| Crystal | Symmetry | Case | Functional | Remark | Result | lab value |
|---|---|---|---|---|---|---|
| Nb2CN | P4/mmm, #123 | uniaxial [100] strain of +1.5% | DFT (PBE) | - | average volume per atom 11.1 Å³ per atom | - |
| ordered Sc0.4In0.4Ga0.2N | Cm, #8 | applied [100]–[010] shear of +1.5% | DFT (r2SCAN) | - | harmonic mean of the directional hole effective masses 0.494 m0; E(ε) − E(0) 0.583 meV atom⁻¹; shear stress 1.066 GPa | - |
| ordered W0.5Mo0.5S2 | - | sheet, uniaxial strain ε_yy = +2%, y in-plane and ⊥ shortest lattice vector | HSE03 | - | ionisation energy 6.13 eV | - |
| diniobium carbide | P-3m1, #164 | +2.4% isotropic strain within the (0001) plane | DFT (PBEsol) | - | cell parameter a 3.182 angstrom; lattice parameter c 4.874 angstrom; density 7.684 g/cc; average nearest-neighbor distance 2.201 angstrom; minimum first-shell distance around Nb 2.201 angstrom; d_max from Nb to its first coordination shell 2.201 angstrom | unstrained Nb2C (Mo2C type, P-3m1): density = 7.85 g/cm³ (x-ray); unstrained Nb2C (Mo2C type, pseudohexagonal, P-3m1): a = 3.128, c = 4.974 Å |
| hcp cobalt | - | +3.6% isotropic strain within the (0001) plane | DFT (r2SCAN) | - | average volume per atom 11.1 Å³ per atom | unstrained Co (P63/mmc): volume = 11.07 Å³/atom (diffraction) |
| SnGe5 | P21, #4 | - | DFT (LDA) | - | formation energy 0.14 eV per atom | - |
| indium monosulfide | - | sheet, uniaxial strain ε_yy = -1.5%, y in-plane and ⊥ shortest lattice vector | DFT (PBEsol) | - | E(ε) − E(0) 1.619 meV atom⁻¹; uniaxial membrane stress (negative in compression) -0.876 N/m | - |
| lithium bromide | Fm-3m, #225 | in the LiCl lattice | DFT (PBEsol) | - | VRH shear modulus G 36.09 GPa; E_VRH 91.24 GPa; C11 128.5 GPa; C12 32.40 GPa; C44 29.76 GPa | unstrained LiBr (NaCl structure, Fm-3m): shear modulus = 15.02 GPa (polycrystal, 298 K, Voigt-Reuss-Hill average of single-crystal constants, from single-crystal elastic constants), Young's modulus = 37.67 GPa (polycrystal, 298 K, Voigt-Reuss-Hill average of single-crystal constants, from single-crystal elastic constants) |
| InBSeF4 | F-43m, #216 | - | DFT (PBE) | - | formation energy -1.89 eV per atom | - |
| MgCuO2 | P-6m2 | - | DFT (LDA) | doubtful | net magnetic moment μ 0.12 μ_B/atom | - |
| WReO6 | - | sheet | DFT (PBEsol) | - | average nearest-neighbor distance 1.810 angstrom; thickness excluding van der Waals radii 6.274 angstrom; cell parameter a 3.744 angstrom; b lattice parameter 3.766 angstrom; average distance from the Re site to its 5 nearest neighbors 1.866 angstrom | - |
| ordered Cd0.5Zn0.5S | R3m, #160 | - | PET-OMAD-S (machine-learned potential) | - | formation energy -0.70 eV per atom | - |
| ordered SnS0.5Se0.5 | Pmm2, #25 | [001] axis strained by +1.5%, remaining dimensions unchanged | DFT (PBE) | - | average nearest-neighbor distance 2.842 angstrom; minimum first-shell distance around Sn 2.767 angstrom; d_max from Sn to its first coordination shell 3.310 angstrom | - |
| Cs2Zn3N2Se | P6/mmm, #191 | under an applied pressure of 4.5 GPa | DFT (PBE) | - | calculated E_g (direct) 0.746 eV | - |
| W3MoO12 | Pmm2 | -3% uniaxial strain along [010] | SevenNet-0 (machine-learned potential) | - | E(ε) − E(0) 7.689 meV atom⁻¹; uniaxial stress (+ tensile, − compressive) -5.621 GPa | - |
| FeI2O6 | P21, #4 | - | PBE+U | - | calculated lowest unoccupied minus highest occupied band energy on the Brillouin-zone sampling grid (can exceed the band gap, 0 if smaller than 0.1 eV) 2.38 eV | - |
| Hf4Ti2SiGeO16 | P-4m2 | - | DFT (PBEsol) | - | average volume per atom 11.5 Å³ per atom | - |
| Pt3Pd2Ni2 | R3m, #160 | - | DFT (r2SCAN) | - | density of states within about 0.2 eV of the Fermi energy 0.811 states/eV per atom; spin polarization near the Fermi level -14.63 %; maximum site-projected spin moment 1.103 Bohr magnetons | - |
| ordered Sn0.0625Ge0.0625Si0.875 | P-42m, #111 | uniaxial [001] strain of +4.5% | HSE06@PBE | - | calculated band gap E_g 0.70 eV | - |
| ordered TiSnS2.5Se1.5 | Pm, #6 | - | r²SCAN+D3(BJ) | - | average volume per atom 22.5 Å³ per atom | - |
| PbVCO | P3m1, #156 | applied [1-100]–[0001] shear of +2.25% | DFT (PBE) | doubtful: it includes the strain energy of another functional's geometry | E(ε) − E(0) 0.291 meV atom⁻¹ | - |
| ordered Mg2Sn0.5Si0.5O4 | P3m1, #156 | uniaxial [0001] strain of +0.5% | DFT (PBEsol) | without LO-TO splitting | highest phonon wavenumber at q = 0 (without LO–TO splitting) 886 1/cm | - |
| tetragonal potassium hexachlorostannate | P4/mnc, #128 | uniaxial [001] strain of +3% | DFT (LDA) | doubtful | harmonic mean of the directional hole effective masses 2.372 m0 | - |
| InTaO4 | Cmmm | on the lattice of InVO4 | DFT (r2SCAN) | - | harmonic mean of the directional hole effective masses 1.720 m0 | - |
| Ti2V2Si3Pd | Pm, #6 | uniaxial [001] strain of +2% | DFT (r2SCAN) | - | d_max from Pd to its first coordination shell 3.080 angstrom; mean lateral strain ε_lat -0.649 % | - |
| CsPbI2Br | P4/mmm, #123 | - | GW (G0W0 from PBE) | - | calculated band gap E_g 1.78 eV | - |
| ordered MoS0.5Se1.5 | - | sheet, -3% uniaxial strain along the shortest lattice vector | DFT (PBE) | doubtful | ionisation energy 5.22 eV | - |
| MnRuO3 | R3c | +1% biaxial strain in the (0001) plane | DFT (PBE) | - | out-of-plane strain ε_⊥ for the (0001) orientation -1.265 % | - |
| Hf2Zr3N5 | R-3m | - | DFT (PBEsol) | - | average volume per atom 11.6 Å³ per atom | - |
| VNb3P4 | Pmm2, #25 | - | DFT (PBE) | doubtful | density of states within about 0.2 eV of the Fermi energy 0.283 states/eV per atom | - |
| bismuth monoselenide | P63mc, #186 | - | DFT (LDA) | doubtful: it includes the strain energy of another functional's geometry | formation energy 0.01 eV per atom | BiSe (P-3m1): formation enthalpy = -0.249 eV/atom (298.15 K, direct synthesis calorimetry) |
| YAg4In | F-43m, #216 | -1.5% isotropic strain within the (001) plane | PET-MAD-S 1.6 (machine-learned potential) | - | average volume per atom 19.8 Å³ per atom | - |